Calculated properties

Compound	System	Functional	Near-Fermi-level density of states (DOS, window half-width ≈ 0.2 eV) [states/eV per atom]	Average Fermi velocity [10⁵ m/s]	Intraband plasma frequency ωp (isotropic average) [eV]	in-plane Drude plasma frequency [eV]	Drude ħω_p (c-axis component) [eV]	Orientation-averaged ρλ product [10⁻¹⁶ Ω m²]	lab value
body-centered tetragonal indium	(001) biaxial strain, ε = +1.5%	AM05	0.455	15.16	10.64	10.76	10.41	7.083	unstrained In (I4/mmm): plasma energy = 10.9 eV (unrestricted Drude plus two-Lorentz fit)